Crystal & Space group & System & Functional & Remark & Result \\
\hline
orthorhombic Cr$_{2}$NiSi$_{6}$ & C222 & - & DFT (PBE) & - & formation energy from the elements -0.2 eV per atom \\
orthorhombic ErFeC$_{2}$ & Amm2 & - & DFT (r2SCAN) & - & volume per atom 12 Å³/atom \\
trigonal Pt$_{2}$Te$_{3}$Se & P$\bar{3}$m1 & - & r2SCAN+rVV10 & - & crystal density 9.79 g/cm³; energy relative to the most stable decomposition products 21 meV/atom; atomisation energy per atom 4.15 eV per atom; N(E$_{F}$) 0.39 per eV per atom \\
rhombohedral RbBiF$_{6}$ (rubidium hexafluorobismuthate) & R$\bar{3}$m & - & DFT (PBE) & - & crystal density 4.32 g/cm³; energy relative to the most stable decomposition products -203 meV/atom; atomisation energy per atom 3.49 eV per atom \\
ZrMn2Co2P2 & Pnnm & - & DFT (r2SCAN) & - & formation energy from the elements -0.7 eV per atom \\
monoclinic Si$_{2}$NH$_{7}$ & P2$_{1}$ & - & hybrid DFT (HSE06) & - & calculated energy band gap 5.8 eV \\
Si3H(NH2)NCl7 & P1 & - & r2SCAN+rVV10 & - & volume per atom 22 Å³/atom \\
MnSnF6 & Fm-3m & - & DFT (r2SCAN) & - & formation energy from the elements -2.8 eV per atom \\
tetragonal Hf$_{4}$RuOs$_{3}$ & I4/mmm & - & DFT (r2SCAN) & - & magnetization M 0.0 μB per atom \\
cubic NpOs$_{2}$Al & Fm$\bar{3}$m & - & DFT (r2SCAN) & - & largest site-resolved magnetic moment 2.89 Bohr magnetons; magnetic polarization J 0.48 T; absolute DOS spin polarization at E$_{F}$ 30 %; lowest energy among non-FM spin configurations, referenced to FM 220 meV per magnetic atom \\
hexagonal PbHfF$_{6}$ & P$\bar{6}$ & - & hybrid DFT (HSE06) & - & calculated energy band gap 6.2 eV \\
triclinic AgBi$_{2}$F$_{12}$ & P$\bar{1}$ & - & r2SCAN+rVV10 & - & calculated energy band gap 1.1 eV \\
monoclinic Li$_{4}$Mn$_{5}$O$_{9}$ & C2/m & - & r2SCAN+U & - & formation energy from the elements -2.1 eV per atom \\
cubic Li$_{2}$ZnGe & F$\bar{4}$3m & - & DFT (r2SCAN) & - & shear modulus 49 GPa; modulus of elasticity in tension 114 GPa \\
V₄Ni₂ZnB₄ & Immm & - & DFT (r2SCAN) & - & largest site-resolved magnetic moment 0.25 Bohr magnetons; magnetic polarization J 0.00 T; absolute DOS spin polarization at E$_{F}$ 0.0 %; lowest energy among non-FM spin configurations, referenced to FM -0.6 meV per magnetic atom \\
cubic MnCoP & F$\bar{4}$3m & double counting: fixed, kelvin: 600 & PBEsol+DMFT at 600 K with a fixed double counting & - & magnetic-ion character at the poorer band edge in DMFT, set to 0 if gapless or if a wide band determines the gap 0.0 % \\
cubic NaZnN & F$\bar{4}$3m & - & DFT (PBEsol) & - & crystal density 4.66 g/cm³; N(E$_{F}$) 0.00 per eV per atom \\
monoclinic Hg$_{2}$IBr$_{3}$ & P2$_{1}$ & - & r2SCAN+rVV10 & - & magnetization M 0.0 μB per atom \\
monoclinic CePO$_{4}$ (cerium(III) phosphate) & C2/m & - & r2SCAN+U & the magnetic order is undecided & largest site-resolved magnetic moment 0.96 Bohr magnetons; magnetic polarization J 0.00 T; lowest energy among non-FM spin configurations, referenced to FM 0.0 meV per magnetic atom \\
rhombohedral Ag$_{3}$ScCl$_{6}$ & R$\bar{3}$ & - & r2SCAN+rVV10 & - & formation energy from the elements -1.4 eV per atom \\
rhombohedral ScFe$_{2}$Co & R$\bar{3}$m & - & DFT (PBE) & - & magnetization M 1.3 μB per atom \\
hexagonal LaPtSb & P6$_{3}$mc & compare: elements & DFT-LDA & - & DFT-LDA atomic volume 23.92 Å³/atom; energy of formation ΔE$_{f}$ (DFT-LDA) -1.180 eV per atom \\
hexagonal KGeP & P6$_{3}$mc & - & r2SCAN+rVV10 & - & crystal density 3.19 g/cm³; energy relative to the most stable decomposition products 22 meV/atom; atomisation energy per atom 3.23 eV per atom \\
hexagonal Mo$_{3}$S$_{4}$ & P6$_{3}$/m & - & derived from a Pourbaix diagram (r2SCAN, with tabulated energies of ions and oxides) & - & maximum aqueous decomposition free energy per molybdenum atom between −0.2 and 0.2 V at pH 0 0.77 eV \\